Formula	Symmetry	Case	Theory	Result	experimental value
CdPtNiPb	F-43m	-	r2SCAN-L	density of states within about 0.2 eV of the Fermi energy 0.549 states/eV per atom; average Fermi velocity 5.395 10⁵ m/s	-
InMnO3	P6_3/mmc, No. 194	pressure: 3 GPa	rSCAN	density of states within about 0.2 eV of the Fermi energy 0.100 states/eV per atom; spin polarization around the Fermi energy 99.47 %; maximum spin magnetic moment on a single atom 3.675 μB	InMnO3 (hexagonal manganite, P63cm) at ambient pressure: ordered moment 3.25 μB (for Mn, 1.5 K, neutron powder diffraction)